At the DFT-r2SCAN level, BaBi2Sc2O7 [R32] shows a V/N of 20.3 Å^3/atom.
At the r2SCAN+D3(BJ) level, C30H10F6N2O4S2 [P2_1/c] (at 2 GPa) shows a V/N of 9.8 Å^3/atom. Experimentally, C30H10F6N2O4S2 (P21/c) at ambient pressure has a volume of 11.15 Å³/atom (296 K, diffraction).
At the DFT-HSE06 level, AuAgCl6 [P312] (at 1 GPa) shows a V/N of 23.9 Å^3/atom.
At the r2SCAN+D3(BJ) level, Ga2Se3S2 [Cm] shows a V/N of 22.9 Å^3/atom.